orthorhombic Se in Pmma, (100) in-plane biaxial strain of +1.2%
functional: DFT-PBEsol
average volume per atom: 22.0 Å³ per atom
expt.: unstrained Se (P21/c): volume 30.28 Å³/atom (diffraction)